Calculated properties

BiTe3Y (R3m, No. 160), freestanding sheet, 1 layer thick by DFT (PBE) => calculated minimum vertical band gap 1.241 eV
HfZrO4 (Pmmn) by HSE06@PBE => calculated minimum vertical band gap 6.314 eV
MgO2Zn (R-3m, No. 166) by PBE0@PBE => calculated minimum vertical band gap 5.255 eV [expt.: MgO2Zn (alloy, P63mc): band gap 4.5 eV (film)]
wolframite-type zinc tungstate by DFT (PBEsol) => calculated minimum vertical band gap 2.799 eV